* matlockite (PbFCl) (space group P4/nmm): PET-OMat-S (machine-learned potential) volume 21.1 Å3/atom; vs measured: volume 20.32 Å³/atom (diffraction)